Simulation summary

| Crystal | Symmetry | Case | Functional | Remark | Calculated VBM–CBM gap [eV] | experiment |
|---|---|---|---|---|---|---|
| Ag2InGaTe4 | #82 | - | HSE06@PBE | - | 1.02 | AgGa0.5In0.5Te2 (alloy, I-42d): band gap = 1.14 eV (film, optical absorption) |
| ScInO3(0001) surface | #148 | 4.7 Å film | DFT-HSE06 | - | 3.64 | - |
| Al2CoNi | P4/mmm | - | DFT-PBE | - | 0.00 | - |
| ordered Mg0.5Zn0.5O | #115 | - | DFT-PBEsol | - | 1.88 | Mg0.5Zn0.5O (alloy): band gap = 4.5 eV (film, metastable solid solution) |
| 1T-HfSe2 | P-3m1 | - | DFT-PBE | - | 0.23 | band gap = 1.1 eV |
| Ga3AlP2As2 | #8 | - | DFT-r2SCAN | - | 1.76 | - |
| TaMoC2(11-20) surface | #187 | 4.4 Å film | DFT (LDA) | - | 0.00 | - |
| SnSi5 | P3m1 | - | DFT-HSE06 | - | 0.58 | - |
| HfZrP2I2 | Pm | - | HSEsol | - | 2.08 | - |
| tetragonal ZrO2(100) surface | - | 3.6 Å film | revTPSS | - | 3.70 | bulk ZrO2 (tetragonal, P42/nmc): band gap = 5.8 eV |
| Li4Sc2BiSbS8 | #2 | - | r²SCANh | - | 1.90 | - |
| Cd2PCl(11-20) surface | #156 | 6.5 Å film | DFT-PBE | - | 1.27 | - |
| Ge3SSeTe(11-20) surface | #156 | 9.9 Å film | PBE0@PBE | - | 1.55 | - |
| W2MoO9 | #164 | - | DFT-PBEsol | - | 0.29 | - |
| BaHCl | - | (100) thin film, about 9 Å thick, with Pb for the outermost Ba | PBE0@PBE | - | 3.63 | - |
| Cd4SSeTe2(11-20) surface | #160 | 11.0 Å film | DFT-r2SCAN | - | 1.58 | - |
| Ba2Pt3O8 | #166 | - | DFT-HSE06 | - | 1.87 | - |
| ZrHf2O6 | C222 | - | HSE06@PBE | - | 6.08 | - |
| CdCl2 | #166 | 2D sheet, 3 layers | HSE06@PBE | - | 4.94 | bulk CdCl2 (R-3m): band gap = 6.4 eV (single crystal, near-normal-incidence reflectance) |
| NiCu5 | - | (010) thin film, about 11 Å thick | optB88-vdW | - | 0.00 | - |
| Li2AgSn2(001) surface | #141 | 14.9 Å film | PBE+D3 | - | 0.00 | - |
| InGa2Al3N6 | #157 | - | GW (G₀W₀@PBE) | - | 3.36 | - |
| MgTe3(100) surface | #113 | 15.5 Å film | DFT-HSE06 | doubtful: the cells may differ in a second way, such as a distortion that only some of them made, so their differences needn't come from the stated change | 0.55 | - |
| BaMg2P2(11-20) surface | #164 | 8.8 Å film | PBE+D4 | - | 1.49 | - |